Calculated properties

r2SCAN+rVV10 gives tetragonal BaCuSb2 (P4/nmm) an atomic volume of 29 Å^3/atom. r²SCAN gives monoclinic RbHf5Te8 (C2/m) an atomic volume of 30 Å^3/atom. r²SCAN predicts that orthorhombic ZrMoMn (Imma) has an atomic volume of 17 Å^3/atom. r²SCAN predicts that cubic KBaRhH6 (F-43m) has an atomic volume of 14 Å^3/atom. r²SCAN gives AgCuZnSnTe4 (I-4) (no spin) an atomic volume of 30 Å^3/atom. r2SCAN+rVV10 predicts that rhombohedral ordered Mg0.75Hg0.25Te (R3m) has an atomic volume of 34 Å^3/atom. In the lab, Fe2WO6 (Pbcn) shows a volume of 10.59 Å³/atom (diffraction). HSE gives tetragonal Fe2WO6 (P42/mnm) an atomic volume of 11 Å^3/atom. r²SCAN gives tetragonal SrLaH5 (I41md) an atomic volume of 13 Å^3/atom. r²SCAN predicts that SrPdCd2 (Cmcm) has an atomic volume of 24 Å^3/atom. r²SCAN gives tetragonal CaPd2Si2 (I4/mmm) an atomic volume of 17 Å^3/atom. r²SCAN gives cubic MgNi27Si26 (Pm-3m) an atomic volume of 11 Å^3/atom. r²SCAN gives hexagonal La2InN (P63/mmc) an atomic volume of 26 Å^3/atom.